Simulation summary

1. rhombohedral Al$_{3}$Ga$_{4}$Sb$_{4}$As$_{3}$ (R3m): PET-OMAD-S (machine-learned potential) min. optical phonon freq. at Γ (imag. as negative) 27.55 cm^-1
2. tetragonal Al$_{3}$CoRh$_{2}$ (P4/mmm): LAK D(E) averaged from about 0.2 eV below to about 0.2 eV above E$_{F}$ 0.236 states/eV per atom, spin polarisation in the vicinity of the Fermi level 40.75 %, largest local magnetic moment (spin contribution) 0.881 Bohr magnetons
3. trigonal Bi$_{2}$Zn (P$\bar{3}$m1), under +5.4% shear between [1$\bar{1}$00] and [0001]: OFR2 Fermi velocity averaged over the Fermi surface 7.283 10⁵ m/s
4. orthorhombic Sc$_{4}$SiSe$_{2}$S (Pmmm): DFT (LDA) (remark: doubtful: it includes the strain energy of another functional's geometry) ΔE vs. I4/mmm order 14.20 meV per atom
5. tetragonal TaTl$_{2}$RbSe$_{4}$ (I$\bar{4}$2m): hybrid DFT (HSE06) (remark: doubtful: it includes the strain energy of another functional's geometry) formation energy -0.86 eV/atom
6. EuNi4Sb2 (R-3m): HISS calculated electronic band gap 0.00 eV
7. monoclinic W$_{4}$Te$_{7}$S (Pm): optB88-vdW D(E) averaged from about 0.4 eV below to about 0.4 eV above E$_{F}$ 0.269 states/eV per atom
8. fcc Xe (Fm-3m): r²SCAN+rVV10 calculated minimum direct band gap 6.827 eV [experiment: band gap 9.3 eV (exciton series limit in absorption and reflection)]
9. tetragonal GaIr$_{2}$Ti (I4/mmm): hybrid DFT (HSE06) average volume per atom 14.2 Å3/atom
10. Rb2CaMgSb2 (P-4m2): hybrid DFT (HSE06) unit-cell edge length a 5.119 angstrom, length of lattice vector c 8.597 angstrom, theoretical density 3.530 g cm⁻³, mean nearest-neighbour (NN) spacing 3.324 angstrom, smallest first-neighbour distance of magnesium 3.064 angstrom, maximum first-shell bond length around magnesium 3.064 angstrom
11. orthorhombic CuSrO$_{2}$, uniaxially strained by +1% along [010]: DFT (LDA) D(E) averaged from about 0.2 eV below to about 0.2 eV above E$_{F}$ 0.762 states/eV per atom, largest local magnetic moment (spin contribution) 0.001 Bohr magnetons
12. hexagonal Ti$_{2}$MgB$_{6}$ (P6/mmm): GAM formation energy -0.54 eV/atom